Computed values

Sn2CGe (P-4m2) by MACE-MPA-0 (machine-learned potential) → lowest optical-branch frequency at the BZ center (negative for an imaginary mode) 91.95 1/cm
dimagnesium silicate (P-3m1), under uniaxial strain of +2% in the [0001] direction by rigid-ion Morse (force field) (remark: without LO-TO splitting) → highest Γ-point phonon frequency 884 1/cm [experimental value: unstrained Mg2SiO4 (spinel, Fd-3m): highest zone-centre phonon 837 cm⁻¹ (powder, micro-Raman)]
SrMgGe (F-43m), using the CaMgGe cell parameters by GGA-PBEsol → directionally averaged hole effective mass (harmonic mean) 0.478 m_e, Voigt–Reuss–Hill shear modulus 25.73 GPa, Young's modulus (Voigt–Reuss–Hill average) 67.49 GPa, C11 114.5 GPa, C12 32.33 GPa
VW3Si8 (Immm) by PET-OMat-S (machine-learned potential) → V/N 13.5 Å3/atom
Ni8GeSi7 (Pm) by GGA-PBEsol → ΔH_f -0.56 eV atom⁻¹
Pb4S3Te (Cm), P1-ordered, unlike-pair fraction 46% by LDA → V/N 27.2 Å3/atom
GeSi3C3Sn (R3m), under uniaxial strain of -0.5% in the [1-100] direction by GFN1-xTB (tight binding) → electronic density of states near the Fermi level (within about 0.2 eV) 0.114 states/eV per atom
Sc2YN3 (Immm) by GGA-PBE → ΔH_f -1.80 eV atom⁻¹
lanthanum lutetium oxide (P3m1), using the LaScO3 cell parameters by rSCAN (remark: doubtful) → conduction-band effective mass 1.37 m_e
Pb2SiGe3 (P3m1) by r²SCAN → electronic density of states near the Fermi level (within about 0.2 eV) 0.122 states/eV per atom
InGa3Al2P6 (Pm), under uniaxial strain of +1.5% in the [010] direction by GFN1-xTB (tight binding) → V/N 22.7 Å3/atom
AlB5N6 (R32), biaxially strained by -1% in the (0001) plane by PBE+D3(BJ) → directionally averaged hole effective mass (harmonic mean) 0.993 m_e, elastic strain energy 6.194 meV atom⁻¹, mean biaxial stress (tension positive) -10.50 GPa
CdZn3Te4 (P-43m) by GGA-PBE → calculated smallest valence-to-conduction band gap at the same k-point 1.092 eV
Li2NbBiO6 (R3), biaxially strained by -1.5% in the (0001) plane by PET-MAD-S 1.6+D3(BJ) (machine-learned potential) → elastic strain energy 4.484 meV atom⁻¹, mean biaxial stress (tension positive) -4.222 GPa
AuCo4In3 (P-6m2), at a pressure of 7.5 GPa by GGA-PBEsol → electronic density of states near the Fermi level (within about 0.2 eV) 0.937 states/eV per atom, spin polarisation near the Fermi level -61.45 %, largest local spin magnetic moment μ_spin 1.840 Bohr magnetons
ThIrIn (P-62m) by r²SCAN → electronic density of states near the Fermi level (within about 0.2 eV) 0.638 states/eV per atom